| Compound | Space group | Case | experiment | Functional | Remark | Result |
|---|---|---|---|---|---|---|
| Na2TaNbO6 | R3, #146 | - | - | DFT (r2SCAN) | - | minimum optical phonon frequency ω_min at the Γ point (imaginary modes negative) 140.8 cm-1 |
| Sn5S2SeTe2 | I4mm | at 4.5 GPa | - | PET-OMat-S (machine-learned potential) | - | volume per atom 27 Å³ per atom |
| LiBO2 | I-42d | -1% uniaxial strain along [001] | unstrained LiBO2 (P21/c): volume = 9.26 Å³/atom (diffraction) | DFT-PBEsol | - | volume per atom 7 Å³ per atom |
| divanadium pentasulfide | Cmmm, #65 | - | - | DFT-PBE | - | magnetic moment 0.1 μ_B/atom |
| lithium calcium aluminum fluoride | P-31m, #162 | - | - | PET-MAD-S 1.6+D3(BJ) (machine-learned potential) | - | enthalpy of formation -3.6 eV atom⁻¹ |
| AgCdC12 | P6/mmm, #191 | - | - | DFT-PBEsol | doubtful | cell length c 12.82 Å |
| Pb7Se6Te | C2/m | - | - | PET-OMat-S (machine-learned potential) | - | B0 43 GPa |
| LaIr3Ge2 | P6/mmm, #191 | uniaxially strained by +3% along [1-100], zero transverse strain | - | MACE-MPA-0 (machine-learned potential) | - | minimum optical phonon frequency ω_min at the Γ point (imaginary modes negative) 39.84 cm-1 |
| Ga | Cmce | +1.2% biaxial strain in the (100) plane | - | SevenNet-l3i5 (machine-learned potential) | - | minimum optical phonon frequency ω_min at the Γ point (imaginary modes negative) 49.06 cm-1 |
| 14H-silicon carbide | P3m1, #156 | -1.6% uniaxial strain parallel to [1-100] | unstrained SiC (6H, P63mc): hole mass = 1 m_e | DFT (r2SCAN) | - | mh* (harmonic average over directions) 0.679 m₀; strain energy 4.216 meV per atom; σ (uniaxial, tension positive) -8.123 GPa |
| Ge2SbAlTe5 | P3m1, #156 | (0001) biaxial strain, ε = -1% | - | DFT (LDA) | - | volume per atom 27 Å³ per atom |
| NiPtGeSi | Pmn2_1, #31 | - | - | SevenNet-0 (machine-learned potential) | without LO-TO splitting | ω_max(Γ) 373 cm-1 |